{"formula": "Ga5P2As2Sb", "sg": "No. 160", "xc": "r2SCAN meta-GGA", "remark": "doubtful: the gap is so narrow that the bands may be crossed or inverted", "theoretical min. direct gap [eV]": 0.140}
{"formula": "InPS4", "sg": "I222", "lab value": "InPS4 (I-4): band gap 3.44 eV", "xc": "vdW-DF-C09", "theoretical min. direct gap [eV]": 1.750}